DFT results

We ran DFT-PBE on sulvanite-type TaCu3Se4 (No. 215) and found that its a-axis lattice constant is 5.738 angstrom, its density ρ is 6.044 g/cm^3 and its average nearest-neighbour interatomic distance is 2.466 angstrom. Experiment gives it a = 5.661 Å (single crystal, 298 K, single-crystal X-ray diffraction). When TiBa3O5 (No. 140) (+0.5% biaxial strain in the (110) plane) is calculated with DFT-PBE, the a-axis lattice constant is 7.426 angstrom, the c-axis length is 12.04 angstrom, the density ρ is 5.400 g/cm^3, the average nearest-neighbour interatomic distance is 2.247 angstrom, the min. O–1NN distance is 1.827 angstrom and the d_max from O to its first coordination shell is 3.010 angstrom. When HfCuN2 (No. 156) (-4.5% uniaxial strain along [0001]) is calculated with DFT-PBE, the a-axis lattice constant is 3.290 angstrom, the c-axis length is 4.967 angstrom, the density ρ is 9.635 g/cm^3, the average nearest-neighbour interatomic distance is 1.995 angstrom, the min. Cu–1NN distance is 1.891 angstrom and the d_max from Cu to its first coordination shell is 2.083 angstrom. We ran DFT-r2SCAN on HgMgAg2As2S6 (No. 1) and found that its a-axis lattice constant is 6.555 angstrom, its b is 6.573 angstrom, its c-axis length is 7.762 angstrom, its density ρ is 4.872 g/cm^3, its average nearest-neighbour interatomic distance is 2.348 angstrom and its min. S–1NN distance is 2.238 angstrom. When ZnMnAsBr (No. 156) (at 4 GPa) is calculated with DFT-PBEsol, the a-axis lattice constant is 3.665 angstrom, the c-axis length is 6.381 angstrom, the density ρ is 6.154 g/cm^3, the average nearest-neighbour interatomic distance is 2.553 angstrom and the mean distance d_avg of the 7 nearest atoms from the Zn site is 2.687 angstrom. We ran DFT-PBEsol on Co2OS (R-3m) (spins alternating (0001) planes) and found that its a-axis lattice constant is 2.900 angstrom, its c-axis length is 17.04 angstrom, its density ρ is 6.661 g/cm^3 and its average nearest-neighbour interatomic distance is 2.159 angstrom. We ran DFT-PBEsol on CoAl2O4 (Fd-3m) and found that its a-axis lattice constant is 8.084 angstrom, its density ρ is 4.448 g/cm^3, its average nearest-neighbour interatomic distance is 1.920 angstrom, its min. O–1NN distance is 1.916 angstrom and its d_max from O to its first coordination shell is 1.944 angstrom. In experiments on it, a = 8.104 Å (spinel) and the density is 4.43 g/cm³ (spinel). When WMo2VS8 (Pmm2) is calculated with rev-vdW-DF2, the a-axis lattice constant is 3.169 angstrom, the b is 12.15 angstrom, the c-axis length is 5.494 angstrom, the density ρ is 5.362 g/cm^3 and the average nearest-neighbour interatomic distance is 2.387 angstrom. We ran DFT-PBEsol on Al3InAg2 (No. 42) (remark: doubtful) and found that its a-axis lattice constant is 5.411 angstrom and its c-axis length is 8.830 angstrom. When Ti2SrBaO6 (No. 99) is calculated with DFT-PBEsol, the a-axis lattice constant is 3.933 angstrom, the c-axis length is 7.953 angstrom, the density ρ is 5.623 g/cm^3 and the average nearest-neighbour interatomic distance is 2.081 angstrom. When Rh2CoO4 (No. 227) is calculated with DFT-PBE, the a-axis lattice constant is 8.563 angstrom, the density ρ is 6.954 g/cm^3, the average nearest-neighbour interatomic distance is 2.006 angstrom, the min. Co–1NN distance is 1.980 angstrom and the d_max from Co to its first coordination shell is 1.980 angstrom. Measurements on it find a = 8.495 Å (powder, diffraction). We ran DFT-PBEsol on Ni3Co3FeGe (No. 99) and found that its a-axis lattice constant is 3.515 angstrom, its c-axis length is 6.952 angstrom, its density ρ is 9.305 g/cm^3 and its average nearest-neighbour interatomic distance is 2.449 angstrom. We ran DFT-PBE on In5P4As (No. 82) and found that its a-axis lattice constant is 9.471 angstrom, its c-axis length is 5.991 angstrom, its density ρ is 4.777 g/cm^3, its average nearest-neighbour interatomic distance is 2.584 angstrom, its min. In–1NN distance is 2.576 angstrom and its d_max from In to its first coordination shell is 2.655 angstrom. We ran DFT-PBE on delafossite LaCuO2 (R-3m) (-1.5% biaxial strain in the (0001) plane) and found that its a-axis lattice constant is 3.808 angstrom, its c-axis length is 17.23 angstrom, its density ρ is 5.400 g/cm^3, its average nearest-neighbour interatomic distance is 1.972 angstrom, its min. O–1NN distance is 1.816 angstrom and its d_max from O to its first coordination shell is 1.816 angstrom. When unstrained LaCuO2 (delafossite, R-3m) is measured, a = 3.833, c = 17.092 Å. We ran DFT-PBE on L12 Ni3Pt and found that its a-axis lattice constant is 3.654 angstrom, its density ρ is 12.63 g/cm^3 and its average nearest-neighbour interatomic distance is 2.584 angstrom. Experiment gives it a = 3.646 Å (295 K). We ran DFT-PBEsol on Al2YLaO6 (No. 155) and found that its a-axis lattice constant is 5.309 angstrom, its c-axis length is 12.85 angstrom, its density ρ is 5.998 g/cm^3, its average nearest-neighbour interatomic distance is 1.983 angstrom, its min. La–1NN distance is 2.392 angstrom and its d_max from La to its first coordination shell is 2.392 angstrom. We ran DFT-PBEsol on ReMoO6 (P4/mmm) (+2.4% biaxial strain in the (001) plane) and found that its a-axis lattice constant is 3.866 angstrom, its c-axis length is 7.534 angstrom, its density ρ is 5.575 g/cm^3, its average nearest-neighbour interatomic distance is 1.902 angstrom, its min. Mo–1NN distance is 1.909 angstrom and its d_max from Mo to its first coordination shell is 1.933 angstrom. When Ta2HfV2C5 (No. 71) (-0.8% biaxial strain in the (010) plane) is calculated with DFT-r2SCAN, the a-axis lattice constant is 3.081 angstrom, the b is 4.424 angstrom, the c-axis length is 15.32 angstrom, the density ρ is 11.17 g/cm^3, the average nearest-neighbour interatomic distance is 2.133 angstrom and the min. Ta–1NN distance is 2.155 angstrom. We ran DFT-PBEsol on In4SbBi3 (No. 38) and found that its a-axis lattice constant is 4.831 angstrom, its b is 9.817 angstrom, its c-axis length is 9.735 angstrom, its density ρ is 8.688 g/cm^3, its average nearest-neighbour interatomic distance is 3.071 angstrom and its min. Sb–1NN distance is 3.018 angstrom. We ran DFT-PBE on cubic WO3 (+3% uniaxial strain along [111]) and found that its a-axis lattice constant is 3.834 angstrom, its density ρ is 6.837 g/cm^3, its average nearest-neighbour interatomic distance is 1.917 angstrom, its min. O–1NN distance is 1.917 angstrom, its d_max from O to its first coordination shell is 1.917 angstrom and its ⟨ε_⊥⟩ is -1.074 %. Measurements on unstrained WO3 (P21/c) find a density of 7.16 g/cm³ (crystalline, approximate). Measurements on unstrained WO3 (Pm-3m) find a = 3.772 Å (powder). When Al3BP2As2 (Pmm2) is calculated with DFT-PBE, the a-axis lattice constant is 3.765 angstrom, the b is 3.788 angstrom, the c-axis length is 11.04 angstrom, the density ρ is 3.202 g/cm^3 and the average nearest-neighbour interatomic distance is 2.306 angstrom. When Zn3S2Se (No. 156) (-1.2% biaxial strain in the (11-20) plane) is calculated with DFT-PBE, the a-axis lattice constant is 3.892 angstrom, the c-axis length is 9.491 angstrom, the density ρ is 4.477 g/cm^3, the average nearest-neighbour interatomic distance is 2.359 angstrom, the min. Se–1NN distance is 2.425 angstrom and the d_max from Se to its first coordination shell is 2.462 angstrom. We ran PBE+D3(BJ) on ReMoSe4 (No. 187) and found that its a-axis lattice constant is 3.264 angstrom, its c-axis length is 12.63 angstrom, its density ρ is 8.521 g/cm^3 and its average nearest-neighbour interatomic distance is 2.527 angstrom. When AlB7N6P2 (No. 6) (at 0.5 GPa) is calculated with PBE+D3(BJ), the a-axis lattice constant is 4.329 angstrom, the b is 2.563 angstrom, the c-axis length is 16.66 angstrom, the density ρ is 2.241 g/cm^3, the average nearest-neighbour interatomic distance is 1.592 angstrom and the min. Al–1NN distance is 2.563 angstrom.